A sheet of CdBiO2Cl in P21/m (2 layers) was studied in PBE+D3, where its ionization energy equals 6.78 eV.

Within vdW-DF-C09, GeBi2Se2Te2 in R3m is found to have a hole mass (harmonic mean over directions) of 1.044 m_e.

Within PBE+D3(BJ), a 2D slab of ordered W0.5Mo0.5S2 in Cm (1 layer thick) is found to have an ionization energy of 5.77 eV.

Within GGA-PBE, a substitutional Ta impurity at the Hf site (TaHf) in HfZr2N3 in I4/mmm (1-in-5 replacement) is found to have a density of states within about 0.4 eV of the Fermi level of 0.331 states/eV per atom.

Within GGA-PBEsol, RbOs2O6 in I41/amd is found to have a lattice constant a of 7.175 Å and a lattice constant c of 10.15 Å.

Within r2SCAN+D3(BJ), neutral interstitial Bi (Bi_i) in ordered BiBr0.5I2.5 in Cm (pure-element reservoirs, 24-atom supercell) (remark: doubtful: it includes the strain energy of another functional's geometry) is found to have a formation energy of 1.68 eV.

Within r²SCAN, zinc-blende aluminum antimonide(110) (d_slab = 8.7 Å) is found to have a surface energy of 0.65 J/m².

Within GGA-PBE, the (11-20) surface of ScGaO3 in R-3 (5.2 Å film) is found to have a surface energy of 1.22 J/m².

Within GGA-PBEsol, InBi in P4/nmm is found to have a volume of 29.1 Å³ per atom. When it is measured, the volume is 29.88 Å³/atom (diffraction).

WSeTe in P3m1 was studied in rev-vdW-DF2, where its lattice constant a equals 3.416 Å and its lattice constant c equals 27.20 Å.

Na4MgTe2Cl2 in I4/mmm was studied in GGA-PBE, where its lowest optical phonon at the zone centre (negative if imaginary) equals 10.75 cm⁻¹.

The (100) surface of ZrO2 in P42/nmc (5.4 Å film) was studied in PW91 (remark: doubtful: it includes the strain energy of another functional's geometry), where its surface energy equals 1.65 J/m². Experimentally, ZrO2 (tetragonal, P42/nmc) has a mean surface energy of 0.9 J/m² (nanostructure, surface enthalpy, nanocrystalline samples, area from XRD crystallite size, oxide melt solution calorimetry).

Within rev-vdW-DF2, a 2D slab of Sn2AsBr in Pmn21 (1 layer thick) is found to have an ionization energy of 5.32 eV.

A neutral missing In atom (VIn) (site 3 of 3) in ordered In0.375Al0.625Sb in Pm (pure-element reservoirs, 32-atom supercell) was studied in GGA-PBEsol (remark: doubtful), where its formation energy equals 2.00 eV.

Within GGA-PBE, hcp platinum(11-20) in P63/mmc (d_slab = 8.3 Å) is found to have a work function of 5.29 eV. In the lab, Pt (Fm-3m) shows a work function of 5.4 eV (approximate).

Within r²SCAN, the (0001) surface of VAlO3 in R-3 (18.2 Å film) is found to have a density of states within about 0.2 eV of the Fermi level of 0.414 states/eV per atom, a spin polarisation near the Fermi level of 100 % and a largest spin moment on one atom of 1.825 μB.

Cs2Zn2B2As3PO16 in P1 was studied in MACE-MPA-0 (machine-learned potential), where its volume equals 16.3 Å³ per atom.

Within r2SCAN+rVV10, a sheet of AlCl3 in C2/m (1 layer) is found to have an electron affinity of 2.04 eV.

ordered W0.25Mo0.75STe in Pm was studied in optB88-vdW (remark: doubtful: the average over energy may be far from the value at the Fermi level itself, and can even change the other way), where its density of states within about 0.4 eV of the Fermi level equals 0.359 states/eV per atom.

A neutral missing N atom (VN) in W2MoN3 in R32 (pure-element reservoirs, 24-atom supercell) was studied in GGA-PBEsol, where its formation energy equals 0.32 eV.

Within MACE-MPA-0 (machine-learned potential), a neutral missing Hf atom (VHf) in ordered Hf0.5Ti0.5O2 in P21212 (pure-element reservoirs, 24-atom supercell) is found to have a formation energy of 16.09 eV.

tetragonal barium titanate was studied in r2SCAN+rVV10, where its theoretical band gap equals 2.23 eV. When it is measured, the band gap is 3.1 eV (single crystal).

The (10-10) surface of alpha-Ta2C in P-3m1 (5.4 Å film) was studied in GGA-PBEsol, where its mean distance to the nearest neighbour equals 2.113 Å, its distance between the film's outermost nuclei equals 3.966 Å and its shortest distance between two atoms equals 2.083 Å.

Within GGA-PBEsol, HfZr2Ni3Al3 in Amm2 is found to have a density of states within about 0.4 eV of the Fermi level of 0.542 states/eV per atom and an energy of mixing from ZrNiAl and HfNiAl in the P-62m structure of 0.256 meV/atom.